compound	symmetry	case	functional	remark	result	measured
ordered In₀.₆Ga₀.₄As₀.₆Sb₀.₄	Imm2, no. 44	+1.5% [010] uniaxial strain	r²SCAN	-	strain energy 1.540 meV atom⁻¹; uniaxial normal stress (compression negative) 1.169 GPa	-
RbVBr₃	P6₃/mmc, no. 194	-0.75% [11̄00] uniaxial strain	GGA-PBEsol	-	cell volume per atom 29.3 Å3/atom	unstrained RbVBr3 (P63/mmc): volume = 29.85 Å³/atom (diffraction)
BiAsS	Pnma	-	v2-sregTM	-	density of states within about 0.4 eV of the Fermi energy 0.081 states/eV per atom	-
LaCe₂Sn₃Bi₆	C2/m, no. 12	+2% [010] uniaxial strain	r²SCAN	-	density of states within about 0.4 eV of the Fermi energy 1.374 states/eV per atom; strain energy 1.624 meV atom⁻¹; uniaxial normal stress (compression negative) 0.833 GPa	-
LuGaO₃	Imma, no. 74	-	HSE03	-	computed direct gap E_g,dir 5.106 eV	-
LaSnSbO₆	P3̄1c, no. 163	-	LAK	doubtful: it includes the strain energy of another functional's geometry	E_f -2.50 eV per atom	-
Ba₂Sr₂TiGeS₈	Pm, no. 6	-	r²SCAN	doubtful	hole eff. mass (directional harmonic avg.) 1.224 m₀	-
Au₆CdPb	Pmm2, no. 25	-	HSE06	without LO-TO splitting	highest optical phonon frequency at Γ 141 1/cm	-
InGa₄P₃Bi₂	R3m, no. 160	-	r²SCAN	-	computed bandgap 0.00 eV	-
AgTlBr₂Cl₂	Cm, no. 8	-	r²SCAN	-	electron effective mass m* 0.50 m₀	-
WS₂ (tungsten disulfide)	P6̄m2, no. 187	-	HSE06+D3	-	computed bandgap 1.77 eV	WS2 (P-6m2): optical gap = 2.02 eV (film, 1 layer, photoluminescence band centre)
C₄H₅N₃O₅	P1̄, no. 2	-	HSE06+D3(BJ)	-	computed direct gap E_g,dir 3.707 eV	-
pre-perovskite PbTiO3	I4/m	at 5 GPa	r²SCAN	-	length of lattice vector a 12.07 angstrom; c 3.780 angstrom; crystal density 7.308 g/cm3; avg. NN distance r_NN 1.910 angstrom; minimum first-shell distance around O 1.770 angstrom; first-shell O bond distance (max.) 1.947 angstrom	PbTiO3 (I4/m) at ambient pressure: a = 12.385, c = 3.82 Å (293 K, synchrotron powder diffraction); PbTiO3 (tetragonal, P4mm) at ambient pressure: density = 7.94 g/cm³ (calculated from crystal structure)
La2Fe2SiGe3	P1	-	HSE06	-	computed bandgap 0.00 eV	-
Nb4Rh4As3P	Pm	-	WC	doubtful: it includes the strain energy of another functional's geometry	E_f -0.68 eV per atom	-
C₁₂H₁₆Cl₂AgN₄O₈	P1̄, no. 2	-	SCAN+rVV10	-	E_f -0.15 eV per atom	-